{"formula": "SiSSe", "sg": "No. 156", "case": "keeping the GeSSe lattice", "xc": "LDA", "bulk modulus B [GPa]": 34}
{"formula": "Sc₂Pt₃Si₂", "sg": "No. 55", "xc": "PET-OMAD-S (machine-learned potential)", "atomic volume [A^3/atom]": 16, "observed": "volume 15.87 Å³/atom (298 K, diffraction)"}
{"formula": "Sn₃PtS₆Se₂", "sg": "No. 8", "xc": "PET-MAD-S 1.6+D3(BJ) (machine-learned potential)", "atomic volume [A^3/atom]": 23}
{"formula": "Ge₄N₄OS", "sg": "No. 8", "case": "uniaxial [010] strain of +2%", "xc": "r²SCAN", "remark": "doubtful", "hole effective mass (harmonic mean over directions) [m_e]": 2.078}
{"formula": "TaWO₄", "sg": "No. 113", "case": "uniaxial [100] strain of +1.5%", "xc": "PBEsol", "DOS within ~0.4 eV of E_F [states/eV per atom]": 0.376, "strain energy per atom [meV atom⁻¹]": 1.330, "tension-positive uniaxial stress [GPa]": 2.633}
{"formula": "GaAlP2", "sg": "P-4m2", "case": "on the lattice of InAlP2", "xc": "PBE", "average nearest-neighbor distance ⟨d_NN⟩ [Å]": 2.474, "⟨d⟩ from the Ga site to its 4 NNs [Å]": 2.485}
{"formula": "CdZnSn", "sg": "No. 187", "case": "at p = 8 GPa", "xc": "PBE", "DOS within ~0.2 eV of E_F [states/eV per atom]": 0.409}
{"formula": "PdAuBi₈", "sg": "No. 21", "xc": "TPSS", "theoretical energy band gap [eV]": 0.0}